DFT results

Compound, Space group, Method, Calculated band gap E_g [eV], lab value
ordered Zr0.5Ti0.5O2, "I-4m2, tetragonal", PBEsol+U, 2.48, "Zr0.5Ti0.5O2 (alloy, Pbcn): band gap = 3.65 eV (diffuse reflectance at room temperature)"